DFT results

- In3Au4Sn (Im-3m): PET-OMat-S (machine-learned potential) volume 21.9 Å³ per atom
- Na₂GeN₂ (I4/mmm), (100) biaxial strain, ε = +1.5%: CHGNet 0.3.0 (machine-learned potential) volume 15.9 Å³ per atom
- Zr₂Sn₂PtS₁₀ (P3̄m1), pressurized to 1.5 GPa: HSE06+D3(BJ) volume 20.0 Å³ per atom
- In2Al2NAs3 (Cm): LDA volume 21.0 Å³ per atom
- PbSi₃CGe₃ (Pmm2), (100) biaxial strain, ε = +2.4%: vdW-DF3-opt2 volume 21.3 Å³ per atom
- SrMgCu2Ag2 (P-3m1): PET-OMAD-S (machine-learned potential) volume 20.0 Å³ per atom
- V6Zn2C (I4/mmm): LDA volume 12.0 Å³ per atom
- NaC₂Se₂ (C2/m): AM05 volume 26.3 Å³ per atom
- Be₄Te₃O (P4̄3m): rMS-RPBEl volume 18.0 Å³ per atom
- Ca₂Al₂Se₅ (P3̄m1): rVV10 volume 26.7 Å³ per atom
- PbSi3Ge4 (R3m), -2.25% biaxial strain in the (0001) plane: r²SCAN volume 22.8 Å³ per atom
- AlP (I4/m), at 1 GPa: HSE06 (remark: doubtful: the cell isn't fully relaxed) volume 16.7 Å³ per atom
- MgRhZnGa (F4̄3m): HSE12s volume 14.7 Å³ per atom
- MnFe2Si (Fm-3m): vdW-DF-cx volume 10.6 Å³ per atom [measured: volume 10.92 Å³/atom (diffraction)]
- VHfCN (P4/nmm): PBEsol volume 10.4 Å³ per atom
- BaSrW₂O₈ (I4̄): LDA volume 14.8 Å³ per atom